Crystal  Space group  System  Functional  Mean atomic volume [Å^3/atom]  experimental value
Ti5Fe4Ni  P4/mmm  -  SevenNet-0 (machine-learned potential)  13.1  -
Sc8C4S2TeSe  Imm2  -  DFT-PBEsol  15.8  -
ZrCuSi (zirconium copper silicide)  P6$_{3}$/mmc, #194  -  OFR2  15.6  -
TaCoSi  P-42m  -  PET-OMat-S (machine-learned potential)  15.2  -
AgCrF$_{5}$ (silver chromium fluoride)  Immm, #71  spins alternating (001) planes  DFT-PBEsol  14.5  -
Pb2SeTe  Cm  -  r2SCAN+rVV10  31.7  -
ordered GaP$_{0.25}$As$_{0.25}$Sb$_{0.5}$  Amm2, #38  at 0.5 GPa  DFT-PBEsol  24.6  -
ZnLi$_{2}$Br$_{2}$I$_{2}$  P1, #1  -  DFT-PBEsol  30.0  -
Sn$_{5}$Mg$_{2}$S$_{5}$Se$_{2}$  R3m, #160  -  DFT (r2SCAN)  23.4  -
NiAs-type SnIr  P6$_{3}$/mmc, #194  at 3 GPa  r2SCAN+rVV10  18.9  SnIr (P63/mmc) at ambient pressure: volume 19.05 Å³/atom (diffraction)
VIrCoGa intermetallic  F$\bar{4}$3m, #216  -  N12  12.8  -
Pt$_{3}$NiS$_{8}$ (platinum nickel sulfide)  R$\bar{3}$m, #166  +1.6% biaxial strain in the (10-10) plane  r2SCAN+D3(BJ)  19.6  -
Ag$_{2}$BaSiSe$_{2}$Te$_{2}$  Fmm2, #42  +2% uniaxial strain along [001]  DFT-PBEsol  28.2  -
TiCoCuNi intermetallic  F$\bar{4}$3m, #216  -  PET-OMat-S (machine-learned potential)  12.2  -
TiPbGeO$_{5}$  C2/c, #15  at 16 GPa  PET-OMAD-S (machine-learned potential)  11.6  -
AgPtCu2  P2/c  +1% biaxial strain in the (001) plane  DFT-PBEsol  14.0  -